Simulation summary

r2SCAN meta-GGA run on Tl2MgO4 in P4122 finished: net magnetic moment μ = 0.0 μB/atom
r2SCAN meta-GGA run on Th2Zn6Y2O6S7 in P-4m2, #115 finished: net magnetic moment μ = 0.0 μB/atom
r2SCAN+rVV10 run on CaInTe2 in P4/mmm finished: net magnetic moment μ = 0.0 μB/atom
r2SCAN+U run on Mo8PdCo7Sr16O48 in P-1, #2 finished: net magnetic moment μ = 0.0 μB/atom
r2SCAN+rVV10 run on Sn2CdHgLi4S8 in P-4, #81 finished: net magnetic moment μ = 0.0 μB/atom
r2SCAN+rVV10 run on MgLi2Cl4 in Cmmm, #65 finished: net magnetic moment μ = 0.0 μB/atom
r2SCAN meta-GGA run on Mo2CrGaO8 in Immm, #71 finished: net magnetic moment μ = 0.0 μB/atom
r2SCANh run on Cd5Mg17CuTlS24 in P1, #1 finished: net magnetic moment μ = 0.0 μB/atom
r2SCAN meta-GGA run on Hf7PbO16 in P1, #1 finished: net magnetic moment μ = 0.0 μB/atom
r2SCAN meta-GGA run on Cr4K2O13 in P21/c, #14 finished: net magnetic moment μ = 0.0 μB/atom
r2SCAN+rVV10 run on Nb2Cu2Se3S in P21/c, #14 finished: net magnetic moment μ = 0.0 μB/atom
r2SCAN+rVV10 run on Pd4Li2GeSi in P21/m, #11 finished: net magnetic moment μ = 0.0 μB/atom
r2SCAN meta-GGA run on Zn15EuGe16As24P8 in P1, #1 (remark: the magnetic order is undecided) finished: net magnetic moment μ = 0.1 μB/atom
r2SCANh run on Hf2N2Po in P42/nmc finished: net magnetic moment μ = 0.0 μB/atom
r2SCAN meta-GGA run on Fe2CoGe in F-43m finished: net magnetic moment μ = 1.5 μB/atom [observed: saturation moment per atom 1.35 μB (polycrystal, 5 K, SQUID magnetometry at 5 T)]
r2SCAN meta-GGA run on Ta2Sr7O12 in R32, #155 finished: net magnetic moment μ = 0.0 μB/atom
r2SCAN meta-GGA run on Ta2C in Cmce, #64 finished: net magnetic moment μ = 0.0 μB/atom
r2SCAN meta-GGA run on Ba2Sc8Co3Ir5 in I4/mmm finished: net magnetic moment μ = 0.0 μB/atom
r2SCAN+rVV10 run on SnSr3Te4 in R3m, #160 finished: net magnetic moment μ = 0.0 μB/atom
r2SCAN meta-GGA run on Al2YLuO6 in Pmc21, #26 finished: net magnetic moment μ = 0.0 μB/atom
r2SCAN+D4 run on Fr5SbTe4 in P1, #1 finished: net magnetic moment μ = 0.0 μB/atom
HSE06 hybrid DFT run on La4O4TeS in P-3m1, #164 finished: net magnetic moment μ = 0.0 μB/atom
r2SCAN meta-GGA run on Ca12Te4O25 in P1, #1 finished: net magnetic moment μ = 0.0 μB/atom
r2SCAN meta-GGA run on AlBe2MgCuO5 in R3m, #160 finished: net magnetic moment μ = 0.0 μB/atom
r2SCAN+rVV10 run on Ga24Th10Cs5 in Pmm2, #25 (remark: the magnetic order is undecided) finished: net magnetic moment μ = 0.0 μB/atom
r2SCAN meta-GGA run on ScTlS2 in R-3m, #166 finished: net magnetic moment μ = 0.0 μB/atom
r2SCAN+rVV10 run on CuLiSiS3 in Cc, #9 finished: net magnetic moment μ = 0.0 μB/atom
r2SCAN+rVV10 run on In31TiP32 in P-43m, #215 finished: net magnetic moment μ = 0.0 μB/atom
r2SCAN+rVV10 run on BiSc in P63/mmc, #194 finished: net magnetic moment μ = 0.0 μB/atom
HSE06 hybrid DFT run on GaHg2NaSe4 in I-4, #82 finished: net magnetic moment μ = 0.0 μB/atom
r2SCANh run on TcNb7Ta7RhO40 in Cm, #8 finished: net magnetic moment μ = 0.0 μB/atom
r2SCAN meta-GGA run on ZnCu2GeSe2S2 in Pmn21, #31 finished: net magnetic moment μ = 0.0 μB/atom